Calculated properties

1. O3-NaCrO2: hybrid DFT (HSE06) theoretical minimum vertical gap between the valence and conduction bands 4.94 eV
2. orthorhombic LiEuGaS3 (space group Cmcm, no. 63): DFT (r2SCAN) V/N 20 Å³ per atom
3. cubic Hg3C2H2 (space group I213, no. 199): r2SCAN+rVV10 net magnetic moment μ 0.0 μB per atom
4. orthorhombic ordered Sc6Ru2In0.5Ga0.5 (space group Immm, no. 71): DFT (r2SCAN) net magnetic moment μ 0.0 μB per atom
5. FeClF2 (space group P4212): r2SCAN+rVV10 formation energy from the elements -2.1 eV atom⁻¹
6. Ga2AlCrO6 (space group Cmc21): r2SCAN+U formation energy from the elements -2.5 eV atom⁻¹
7. Cs2GeS4 (space group C2/m): hybrid DFT (HSE06) theoretical minimum vertical gap between the valence and conduction bands 3.46 eV
8. MgTa2Ni9 (space group P-3m1): DFT-PBEsol V/N 12 Å³ per atom
9. hexagonal ZrRhSn (space group P-62m, no. 189): DFT (r2SCAN) smallest unscreened plasma frequency for any polarisation direction 0.94 eV, maximum plasma frequency over all directions 4.44 eV, RMS Fermi velocity v_F,rms 4.92 10⁵ m/s, ρλ product 34.7 10⁻¹⁶ Ω m², best-axis resistivity scaling figure of merit ρ_0 × λ 12.8 10⁻¹⁶ Ω m², resistivity × electron MFP, worst axis 234.9 10⁻¹⁶ Ω m²
10. trigonal MnRuI6 (space group P312, no. 149): r2SCAN+U+rVV10 V/N 34 Å³ per atom
11. orthorhombic Sr7Cr2H2O9 (space group Immm, no. 71): r2SCAN+U+rVV10 formation energy from the elements -2.6 eV atom⁻¹
12. rhombohedral SrSiF6 (space group R-3, no. 148): DFT-PBE formation energy from the elements -3.5 eV atom⁻¹
13. monoclinic Cs2Cu4ClF11 (space group P2/c, no. 13): DFT (r2SCAN) net magnetic moment μ 0.0 μB per atom
14. orthorhombic ScFeCo3B4 (space group Pmn21, no. 31): DFT-PBE V/N 9 Å³ per atom
15. triclinic CdCrO3(SO4) (space group P-1, no. 2): DFT (r2SCAN) formation energy from the elements -1.6 eV atom⁻¹
16. cubic ScMnFeGe (space group F-43m, no. 216): DFT (r2SCAN) net magnetic moment μ 1.1 μB per atom
17. orthorhombic RbAg3O2 (space group Cccm, no. 66): DFT (r2SCAN) formation energy from the elements -0.5 eV atom⁻¹
18. rhombohedral GdCl3 (space group R-3c, no. 167): DFT (r2SCAN) net magnetic moment μ 0.0 μB per atom; vs measured: GdCl3 (P63/m): saturation moment per atom = 1.75 μB
19. trigonal Ni3ZnAl2 (space group P-3m1, no. 164), spin-restricted: DFT (r2SCAN) mass density 7.00 g/cm^3, cohesive energy E_c 4.30 eV atom⁻¹, electronic DOS g(E_F) 0.47 per eV per atom
20. Pb2CrO5 (space group C2/m): an optimally tuned hybrid (PBE-based) tuned short-range exact-exchange admixture 18.6 %, spread of the Wannier function used for tuning 3.25 Å²
21. phosphammite ((NH4)2HPO4): r2SCAN+rVV10 V/N 8 Å³ per atom; vs measured: volume = 8.52 Å³/atom (diffraction)
22. PdBr2 (space group R-3m): DFT (r2SCAN) maximum on-site magnetic moment 1.14 μB, μ_0M_s 0.00 T, energy by which FM order is favored over the best competing order -14 meV per magnetic atom
23. tetragonal HgBe3Te4 (space group I-42m, no. 121): hybrid DFT (HSE06) formation energy from the elements -0.4 eV atom⁻¹
24. Ti2Pt (space group I4/mcm): DFT (r2SCAN) mass density 9.42 g/cm^3, E_compound − E_competing phases 117 meV atom⁻¹, cohesive energy E_c 5.71 eV atom⁻¹, electronic DOS g(E_F) 0.92 per eV per atom
25. tetragonal HgCd2F6 (space group I4/mmm, no. 139): hybrid DFT (HSE06) theoretical band gap 4.0 eV
26. K2Ag4S3 (space group C2/m): DFT (r2SCAN) V/N 23 Å³ per atom; vs measured: volume = 22.82 Å³/atom (diffraction)
27. monoclinic Eu2GeO4 (space group P21, no. 4): r2SCAN+U, with Eu²⁺ and U = 5 eV position of the lowest unoccupied 4f level (r2SCAN+U) 12.8 eV, r2SCAN+U energy of the highest occupied 4f state 2.3 eV
28. rhombohedral Cs2LiScBr6 (space group R-3m, no. 166): DFT (r2SCAN) net magnetic moment μ 0.0 μB per atom
29. monoclinic BaSrMnGaO5 (space group Cm, no. 8): r2SCAN+U+rVV10 formation energy from the elements -2.6 eV atom⁻¹
30. L-SbOF: DFT (r2SCAN) V/N 17 Å³ per atom; vs measured: volume = 16.62 Å³/atom (diffraction)
31. orthorhombic LiNi2FeO4 (space group Imma, no. 74): r2SCAN+U mass density 5.65 g/cm^3, E_compound − E_competing phases 30 meV atom⁻¹
32. defect chalcopyrite CdAl2Te4 (space group I-4, no. 82): r2SCAN+rVV10 mass density 4.97 g/cm^3, E_compound − E_competing phases -25 meV atom⁻¹, cohesive energy E_c 3.24 eV atom⁻¹; vs measured: density = 5.1 g/cm³ (defect chalcopyrite, structure assignment uncertain)